Calculated properties

LDA run on alpha-cristobalite-like carbon dioxide(100) surface, 8.0 Å thick film finished: specific surface energy = 0.56 J m-2
r2SCAN+SOC run on WMoSi4 (Imma) finished: calculated band-gap energy = 0.00 eV
r2SCAN run on chromium orthoniobate(100) surface (I-4m2), 7.7 Å thick film finished: specific surface energy = 0.87 J m-2
r2SCAN run on ThCr2Si2-type LaPd2As2(100) surface, 6.5 Å thick film finished: DOS near EF (about ±0.2 eV) = 0.442 states/eV per atom
PBEsol run on V4Fe4Bi3Sb (P-43m) finished: V/N = 16.4 Å3/atom
GFN1-xTB (tight binding) run on NbWSSe3 (P3m1) finished: DOS near EF (about ±0.4 eV) = 0.549 states/eV per atom
r2SCAN run on Co3Ni2Si10 (C2/m), (001) surface, 8.0 Å film finished: E_vac − EF = 5.17 eV
PBE run on LiAg, (110)-oriented slab, about 11 Å thick, with yttrium in place of the outermost lithium finished: calculated band-gap energy = 0.00 eV
PBE+D3(BJ) run on β-plumbous oxide, two-dimensional structure, layer number N = 1 finished: calculated band-gap energy = 2.69 eV [expt.: bulk PbO (massicot (β), Pbcm): band gap 2.8 eV (approximate value)]
r2SCAN+rVV10 run on Ba4HgCdSn2 (R-3m) (remark: without LO-TO splitting) finished: highest Γ-point phonon frequency = 98 cm⁻¹
r2SCAN+rVV10 run on MoRuNi(001) surface (C2/m), 12.0 Å thick film finished: calculated band-gap energy = 0.00 eV
r2SCAN run on ScInSi2O7 (C2), Pb substituting for In, 1 in 4 finished: total magnetic moment per cell = 1 μB, max. atomic spin moment ms = 0.159 μB
r2SCAN run on Ta2Nb2CN3 (P3m1), neutral Ta-site vacancy (VTa) (next to 3 C and 3 N), 32-atom simulation cell, with respect to the elemental phases finished: defect formation energy = 3.96 eV
RPBE run on ditantalum pentoxide (Cmmm) finished: calculated widest band gap in the vicinity of the Fermi level = 2.209 eV, calculated occupied-unoccupied gap = 2.209 eV [expt.: Ta2O5 (phase not stated): band gap 4.0 eV (approximate)]
r2SCAN+D3(BJ) run on ZnPS3 (C2/m), two-dimensional structure, thickness of 2 layers finished: CBM depth below vacuum = 3.60 eV
PBEsol run on elemental silicon (C2/m) finished: V/N = 20.8 Å3/atom [expt.: Si (Fd-3m): volume 20.02 Å³/atom (298 K, diffraction)]